Calculations on VCoSi (F-43m) with GGA-PBEsol yield a lattice constant a of 5.375 Å, a density of 5.901 g/cm³ and a mean distance to the nearest neighbour of 2.327 Å.
With GGA-PBEsol, we obtain for LiF (Fm-3m) (at 4.5 GPa) a volume of 8 Å³ per atom. In experiments on LiF (Fm-3m) at ambient pressure, the volume is 8.17 Å³/atom (diffraction).
Calculations on diamond (carbon) with AIREBO (force field) yield a volume of 6 Å³ per atom. Experimentally, it has a volume of 5.67 Å³/atom (313 K, diffraction).
With Vashishta (force field), we obtain for zinc-blende indium phosphide (#216) (at 6 GPa) a volume of 24 Å³ per atom. When InP (F-43m) at ambient pressure is measured, the volume is 25.03 Å³/atom (diffraction).
Calculations on NaInSe2 (#166) (+3.6% biaxial strain in the (0001) plane) with HSE06@PBE yield a calculated band gap of 1.6 eV.
Calculations on InAl2NAs2 (#119) with r²SCAN yield a volume of 19 Å³ per atom.
Calculations on NbSiC (#129) with r²SCAN yield a density of 6.206 g/cm³, a mean distance to the nearest neighbour of 1.968 Å, a lattice constant a of 3.254 Å, a lattice constant c of 6.724 Å and a mean distance from the Si site to its first shell of neighbours of 1.871 Å.
Calculations on AlB2-type tantalum diboride with GGA-PBEsol yield a bulk modulus of 320 GPa. In experiments on TaB2 (P6/mmm), the bulk modulus is 336.3 GPa (AlB2-type hexagonal, powder, equation of state from high-pressure X-ray diffraction).
Calculations on YGaN2 (P3m1) (-1% biaxial strain in the (0001) plane) with GLLB-SC (remark: doubtful) yield a hole mass (harmonic mean over directions) of 3.019 m_e.
With HSE06@PBE, we obtain for chalcopyrite GaAlAs2 a calculated band gap of 2.0 eV.
With SCAN, we obtain for HfNiGe (#216) a bulk modulus of 165 GPa.
With PBE+D3, we obtain for GaAl2P2As (I-4m2) an energy of formation of -0.5 eV per atom.